First-principles data

crystal, symmetry, case, method, result, experiment
Mg5ZnSe3Te3, P3m1, +0.75% biaxial strain in the (11-20) plane, BLYP, direction-averaged hole mass m_h (harmonic mean) 0.375 m_e; E_strained − E_unstrained 0.767 meV atom⁻¹; mean in-plane stress σ_∥ (positive = tensile) 0.514 GPa, -
monoclinic C6Br6, P2_1/c, -1.5% (100) biaxial strain, N12, direction-averaged hole mass m_h (harmonic mean) 2.416 m_e, -
"orthorhombic lead(II,IV) oxide (Pb3O4)", Pbam, -0.5% [100] uniaxial strain, PET-MAD-S 1.6 (machine-learned potential), mean atomic volume 16.9 Å^3/atom, "unstrained Pb3O4 (P42/mbc): volume 18.20 Å³/atom (293 K, diffraction)"
trigonal Fe-Pt-Pd compound FePtPd2, P3m1, moments aligned ↑↑↓↓, optB86b-vdW, net magnetic moment μ 0.00 Bohr magnetons per atom, -